Simulation summary

| compound | space group | system | measured | method | computed band gap E_g [eV] |
|---|---|---|---|---|---|
| ordered AlAs0.75Sb0.25 | Pmm2, No. 25 | +1% (001) biaxial strain, out-of-plane dimension fixed | - | LDA | 0.76 |
| CoPtSi4 | P4/mmm, No. 123 | pressure: 3 GPa | - | LAK | 0.00 |
| ZnCd2Se3 | P3m1, No. 156 | uniaxial [0001] strain of -3%, laterally clamped | unstrained ZnCd2Se3 (alloy, P63mc): band gap 1.99 eV (295 K, photoluminescence) | TASK | 2.11 |
| GaNbO4 | F-43m, No. 216 | - | - | HSE06 | 6.59 |
| Mg3ZnTe4 | P-43m | - | - | WC | 2.06 |
| YAg2In4 | P4/mmm | on the lattice of ScAg2In4 | - | PBEsol | 0.00 |
| CdZn5SSe5 | Pm, No. 6 | in the MgZn5SSe5 lattice | - | DD-r²SCANH | 2.76 |
| Sr2Y2AgAuSe6 | Amm2, No. 38 | - | - | HSE06 | 2.14 |
| Sr2Cu2MgO2Se2 | I4/mmm, No. 139 | - | - | r²SCAN+rVV10 | 1.77 |
| Cs2Ac2SeS3 | Pm | - | - | HSE06 | 3.40 |
| Li3SbS4 | P-43m | -0.5% biaxial strain in the (001) plane | - | PBEsol | 1.10 |
| KGeBi | R3m, No. 160 | in the KGeSb lattice | - | r²SCAN50 | 2.24 |
| Al2Ga3BP6 | Pmm2, No. 25 | - | - | DD-PBE0+SOC | 1.40 |
| AgAl5 | P1 | on the lattice of MgAl5 | - | HSE06 | 0.00 |
| H2Ba2SOI2 | Cm | on the lattice of H2Pb2SOI2 | - | DSH | 4.62 |
| SnPbGe2CSi3 | Pm, No. 6 | - | - | HSE06 | 0.00 |
| BaPdO3 | P6_3mc, No. 186 | - | - | B3PW91 | 3.58 |
| α-V2O5 | Pmmn, No. 59 | under +1.5% shear between [010] and [100] | unstrained V2O5 (Pmmn): band gap 2.34 eV | revM11 | 9.18 |
| La3LuS4TeSe | P1 | - | - | r2SCAN | 2.31 |
| HfTi3C2N2 | Pmmm | - | - | rev-vdW-DF2 | 0.00 |
| NbRuAl2 | P4/mmm, No. 123 | - | - | PBEsol | 0.00 |
| α-cristobalite GeO2 | P4_12_12, No. 92 | - | GeO2 (rutile, P42/mnm): band gap 4.68 eV | LDA | 3.63 |
| Y2Mn2CoRuGe4 | C222 | - | - | MVS | 0.00 |
| ScIn2AlN4 | C2/m | - | - | HSE06 | 2.63 |
| ZrGeS2Se2 | P-3m1, No. 164 | - | - | LDA | 0.00 |
| AgAlS2 | P3m1, No. 156 | under biaxial strain of -0.8% in the (11-20) plane | unstrained AgAlS2 (chalcopyrite, I-42d): band gap 3.13 eV | HSE06 | 2.88 |
| Pd2Au2Zn | I4/mmm, No. 139 | - | - | PBEsol | 0.00 |
| CdZn3SeTe3 | Pmm2, No. 25 | in the MgZn3SeTe3 lattice | - | HSE06 | 1.96 |
| NbRu3Si4 | R3, No. 146 | in the NbCo3Si4 lattice | - | TM | 0.00 |
| Y2InSbO7 | Ama2 | on the lattice of Y2InBiO7 | unstrained Y2InSbO7 (pyrochlore, Fd-3m): optical gap 2.62 eV | PBEsol | 2.44 |
| Pt3Si2 | Cmcm | - | - | r2SCAN | 0.00 |
| A15 V3Au | - | +1.6% (110) biaxial strain, out-of-plane dimension fixed | unstrained V3Au (A15, Pm-3n): band gap 0 eV (a metal, no gap) | r²SCAN+SOC | 0.00 |